Simulation summary

Within PET-OMat-S (machine-learned potential), RuPtCo₄Si₆ (space group I4̄2m) is found to have a shear modulus (Hill average) of 35.02 GPa, a Young's modulus (Hill average) of 98.64 GPa, an elastic constant C11 of 238.9 GPa, an elastic constant C12 of 137.5 GPa, an elastic constant C13 of 162.9 GPa and an elastic constant C33 of 210.7 GPa. Within SevenNet-0 (machine-learned potential), HgMg7S6Te2 (space group P3m1) is found to have a shear modulus (Hill average) of 16.34 GPa, a Young's modulus (Hill average) of 43.73 GPa, an elastic constant C11 of 68.15 GPa, an elastic constant C12 of 37.95 GPa, an elastic constant C13 of 29.01 GPa and an elastic constant C33 of 76.47 GPa. Sn$_{2}$KAsBr$_{2}$ (space group P$\bar{6}$m2) was studied in PET-MAD-S 1.6 (machine-learned potential), where its shear modulus (Hill average) equals 15.34 GPa, its Young's modulus (Hill average) equals 39.44 GPa, its elastic constant C11 equals 43.55 GPa, its elastic constant C12 equals 21.45 GPa, its elastic constant C13 equals 21.88 GPa and its elastic constant C33 equals 61.34 GPa. Within PET-OMat-S (machine-learned potential), α-Sr is found to have a shear modulus (Hill average) of 5.53 GPa, a Young's modulus (Hill average) of 14.31 GPa, an elastic constant C11 of 14.27 GPa, an elastic constant C12 of 10.18 GPa, an elastic constant C44 of 10.48 GPa and a Poisson's ratio (Hill average) of 0.293. In the lab, it shows a shear modulus of 6.03 GPa (α (A1), 298 K), a Young's modulus of 15.7 GPa (α (A1), 298 K), a C11 of 17 GPa (from measured phonon spectra), a C12 of 12.04 GPa (from measured phonon spectra), a C44 of 9.9 GPa (from measured phonon spectra) and a Poisson's ratio of 0.28 (fcc, polycrystal).